We ran PBEsol on Nb2VW [P4/mmm] and found that its atomic volume is 15.9 Å3/atom.

We ran MACE-MPA-0 (machine-learned potential) on Ti2C [P-3m1] and found that its atomic volume is 13.3 Å3/atom.

When CBr4 (C2/c) is measured, the volume is 31.88 Å³/atom (diffraction). We ran rVV10 on monoclinic CBr4 [C2/c] and found that its atomic volume is 28.9 Å3/atom.

We ran r2SCAN on LuAgMo2O8 [P-3m1] and found that its atomic volume is 16.4 Å3/atom.

In the lab, unstrained CaZrO3 (Pnma) shows a volume of 12.87 Å³/atom (diffraction). We ran rigid-ion Morse (force field) on orthorhombic CaZrO3 (-0.8% uniaxial strain along [010]) and found that its atomic volume is 12.9 Å3/atom.

We ran GAM on TaNb4Mo5 [P4/mmm] and found that its atomic volume is 16.9 Å3/atom.

Experimentally, CdS (F-43m) has a volume of 24.81 Å³/atom (diffraction). We ran Stillinger-Weber (force field) on CdS [P3_121] (remark: doubtful) and found that its atomic volume is 24.3 Å3/atom.

We ran vdW-DF3-opt2 on La2Au6Si [P-3m1] and found that its atomic volume is 21.2 Å3/atom.

Experiment gives C2N2Se (Pbca) at ambient pressure a volume of 20.38 Å³/atom (diffraction). When C2N2Se [Cmce] (at 4 GPa) is calculated with LDA, the atomic volume is 15.5 Å3/atom.

When C10H34N4Li2O22P4 [P-1] is calculated with HSE06+D3, the atomic volume is 8.4 Å3/atom.

We ran SevenNet-l3i5 (machine-learned potential) on Pd2Pt6In [Imm2] (+2.25% biaxial strain in the (100) plane) and found that its atomic volume is 16.2 Å3/atom.

We ran PBEsol on CuGeF4 [C2/c] and found that its atomic volume is 13.1 Å3/atom.

When ThSnSe3 [P2_1/m] is calculated with r2SCAN, the atomic volume is 28.7 Å3/atom.

When ZrP2O6Cl2 [P-3m1] is calculated with SevenNet-0+D3(BJ) (machine-learned potential), the atomic volume is 16.1 Å3/atom.

Measurements on ZnTe (F-43m) find a volume of 28.22 Å³/atom (diffraction). We ran PBEsol+D3 on ZnTe [P6_3mc] (started as P63mc (form 1)) and found that its atomic volume is 27.0 Å3/atom.

When B4N2PSb [Cm] is calculated with r2SCAN, the atomic volume is 11.6 Å3/atom.